First-principles data

stannite-type FeCu2GeS4 (+0.8% [001] uniaxial strain) was studied in GGA-PBE (remark: not the ground state), where its total magnetic moment per atom equals 0.49 Bohr magnetons per atom.
Within r²SCAN, Fe2RhCo (P4/mmm) is found to have a total magnetic moment per atom of 2.32 Bohr magnetons per atom.
Fe3Na2P2Cl2 (C2/c, No. 15) was studied in GGA-PBEsol, where its total magnetic moment per atom equals 0.67 Bohr magnetons per atom.
niobium vanadium nitride (Nb3VN4) (Pm-3m, No. 221) was studied in r²SCAN (remark: doubtful: the run may have ended in a false, metastable or unconverged electronic or spin state), where its total magnetic moment per atom equals 0.00 Bohr magnetons per atom.
Within GGA-PBE, Co3Hf3GeSi2 (P-62m, No. 189) (remark: doubtful) is found to have a total magnetic moment per atom of 0.08 Bohr magnetons per atom.
molybdenum cobalt nickel silicide (Mo2CoNiSi2) (R-3m, No. 166) was studied in r²SCAN, where its total magnetic moment per atom equals 0.42 Bohr magnetons per atom.
Ni3V2P2O14 (P-1, No. 2) was studied in PBE+U, where its total magnetic moment per atom equals 0.19 Bohr magnetons per atom.
Within PBE+U, MnKSiO4 (P1, No. 1) is found to have a total magnetic moment per atom of 0.57 Bohr magnetons per atom.
Within r²SCAN, cesium potassium nickel fluoride (Cs2KNiF6) (Fm-3m, No. 225) is found to have a total magnetic moment per atom of 0.30 Bohr magnetons per atom.
manganese cadmium zinc oxide (MnCd2ZnO4) (P3m1, No. 156) (in the MgCd2ZnO4 lattice) was studied in GGA-PBEsol, where its total magnetic moment per atom equals 0.60 Bohr magnetons per atom.
Within GGA-PBE, spinel Cr2ZnSe4 is found to have a total magnetic moment per atom of 0.86 Bohr magnetons per atom. When it is measured, the saturation moment per atom is 0.8571 μB (spinel, 2 K, magnetisation).
Ni2GeO4 (Fd-3m) (+0.75% biaxial strain in the (001) plane) was studied in r²SCAN, where its total magnetic moment per atom equals 0.57 Bohr magnetons per atom.